Q: What does PET-OMAD-S (machine-learned potential) give for ordered Sn2Ge1.5Si0.5Pb (R3m)?
A: The C44 is 15.58 GPa, the max. Γ phonon freq. (computed cell) is 281.0 cm-1, the Poisson's ratio (Hill) is 0.325, the v_L (polycrystal) is 3.282 km s⁻¹, the polycrystalline transverse sound velocity is 1.671 km s⁻¹ and the elastic Debye temperature θ_D is 178.2 K.

Q: What does HSE06 give for Zr6In3CAs2 (Cm)?
A: The ΔE_f is -0.76 eV atom⁻¹.

Task: estimate the HSE06 result for Cs2MgH4 (I4/mmm) (+1.6% uniaxial strain along [100]).
Answer: calculated minimum direct energy gap 4.174 eV, strain energy E_s 0.477 meV per atom and stress along the uniaxial loading direction (positive for tension) 0.477 GPa

Q: What does PET-MAD-S 1.6 (machine-learned potential) give for ordered Zr0.5Hf0.5GeSb (P4mm)?
A: The lowest zone-center optical phonon frequency (negative if imaginary) is 85.95 cm-1.

Task: estimate the PBEsol result for Ga3YN4 (R3m).
Answer: total (electronic + ionic) dielectric constant 12.9

Task: estimate the r2SCAN result for BeP (C2/m) (remark: without LO-TO splitting).
Answer: highest optical phonon frequency at Γ 637 cm-1

Task: estimate the PBEsol result for Na2TeCl4I2 (I4/m) (remark: doubtful).
Answer: total (electronic + ionic) dielectric constant 27.0

Task: estimate the vdW-DF-C09 result for Fe2Ni4MgHgN2 (I4/mmm) (remark: doubtful: it includes the strain energy of another functional's geometry).
Answer: ΔE_f -0.27 eV atom⁻¹

Q: What does PBEsol give for RbErTe2 (R-3m)?
A: The mass density is 5.877 g/cm3, the ⟨d_NN⟩ is 3.200 angstrom, the unit-cell edge length a is 4.425 angstrom and the average of the 6 shortest interatomic distances from the Rb site is 3.597 angstrom.

Q: What does vdW-DF-C09 give for HgS (R3m)?
A: The lowest zone-center optical phonon frequency (negative if imaginary) is 21.62 cm-1.

Task: estimate the LDA result for ε-Cu3Sn (Pmmn) (under +4.5% shear between [010] and [100]).
Answer: electronic density of states near the Fermi level (within about 0.2 eV) 0.265 states/eV per atom

Task: estimate the r2SCAN+D3(BJ)-ATM result for ZnV2O6 (Amm2).
Answer: ΔE_f -2.24 eV atom⁻¹

Q: What does LDA give for YBi3O2S4 (Cm) (remark: doubtful: it includes the strain energy of another functional's geometry)?
A: The Bi2OS2–Y2OS2 mixing energy (Ibam endmembers as reference) is 3.027 meV per atom.

Task: estimate the rVV10 result for InSbGeSe4 (R3m).
Answer: hole effective mass (harmonic mean over directions) 0.389 m0

Q: What does HSE06 give for PbCoCu2O4 (P4/mmm)?
A: The mean atomic volume is 13.7 A^3/atom.

Q: What does MS2 give for Cu3Au-type VIr3 (9 GPa)?
A: The mean atomic volume is 13.3 A^3/atom.
Experimentally, VIr3 (Pm-3m) at ambient pressure has a volume of 13.85 Å³/atom (diffraction).

Task: estimate the PBEsol result for LaCuP2 (I-4m2) (constrained to the YCuP2 lattice).
Answer: electronic density of states near the Fermi level (within about 0.2 eV) 0.231 states/eV per atom and mean Fermi speed 4.695 10⁵ m/s

Q: What does PBEsol give for CuSiO3 (R-3)?
A: The magnetic moment per atom is 0.20 Bohr magnetons per atom.

Task: estimate the PBEsol result for Y3AgZn3Si2 (P-62m).
Answer: mean atomic volume 18.8 A^3/atom

Q: What does PBEsol give for SrHe2TiF6 (Fm-3m) (constrained to the CaHe2TiF6 lattice)?
A: The lowest zone-center optical phonon frequency (negative if imaginary) is -98.70 cm-1, the mean clamped-ion dielectric constant is 2.205, the long-wavelength refractive index n_∞ averaged over polarisation directions is 1.485 and the n_e − n_o is 0.000.

Task: estimate the HSE06 result for ScPt5P (P4/mmm) (remark: without LO-TO splitting).
Answer: highest optical phonon frequency at Γ 353 cm-1

Task: estimate the r2SCAN+rVV10 result for ordered Sn0.4Ge0.6S0.4Se0.6 (R3m) (2 GPa).
Answer: mean atomic volume 22.5 A^3/atom

Task: estimate the PBEsol result for VCrB2 (Amm2) (2.5 GPa).
Answer: mean atomic volume 8.4 A^3/atom

Task: estimate the r2SCAN result for Hf2Ti2CN3 (P4mm).
Answer: mass density 9.669 g/cm3, ⟨d_NN⟩ 2.120 angstrom, unit-cell edge length a 3.124 angstrom, unit-cell edge length c 8.918 angstrom and average of the 6 shortest interatomic distances from the Ti site 2.210 angstrom

Task: estimate the r2SCAN result for ordered Ga0.25Al0.75N (P3m1) (5 GPa).
Answer: lowest zone-center optical phonon frequency (negative if imaginary) 130.3 cm-1, Tr(κ_L)/3 at 300 K 179.2 W m⁻¹ K⁻¹, κ_L (⊥ c, 300 K) 220.5 W m⁻¹ K⁻¹, lattice thermal conductivity parallel to c (300 K) 96.45 W m⁻¹ K⁻¹ and directionally averaged lattice thermal conductivity at 300 K without isotope scattering 187.1 W m⁻¹ K⁻¹

Q: What does HSE06 give for Ca2GaSbO6 (C2/m) (remark: without LO-TO splitting)?
A: The highest optical phonon frequency at Γ is 789 cm-1.

Task: estimate the rVV10 result for Hf2SnS2Se4 (P3m1) ((0001)-plane biaxial strain: +3%, cell clamped out of plane).
Answer: lowest zone-center optical phonon frequency (negative if imaginary) 14.98 cm-1

Task: estimate the BLYP result for FeAuNi (I4mm).
Answer: electronic density of states near the Fermi level (within about 0.2 eV) 0.956 states/eV per atom, mean Fermi speed 3.090 10⁵ m/s, spin polarization near the Fermi level -68.24 % and largest on-site spin moment 2.716 μB

Q: What does PBEsol give for hcp Hf (P63/mmc) (biaxially strained by +1% in the (10-10) plane)?
A: The calculated VBM–CBM gap is 0.00 eV.
Measurements on unstrained Hf (P63/mmc) find a band gap of 0 eV (a metal, no gap).

Q: What does HSE06 give for ordered Mg0.5Zn0.5BeS2 (P-42m) ((001)-plane biaxial strain: +2%, cell clamped out of plane) (remark: without LO-TO splitting)?
A: The highest optical phonon frequency at Γ is 541 cm-1.

Task: estimate the rev-vdW-DF2 result for Ag2ZnAsS4 (I-42m) (remark: doubtful: it includes the strain energy of another functional's geometry).
Answer: ΔE_f -0.24 eV atom⁻¹

Q: What does r2SCAN+D3(BJ) give for CaGeO3 perovskite (Pnma) (under uniaxial strain of +1% in the [001] direction)?
A: The strain energy E_s is 0.888 meV per atom and the stress along the uniaxial loading direction (positive for tension) is 2.792 GPa.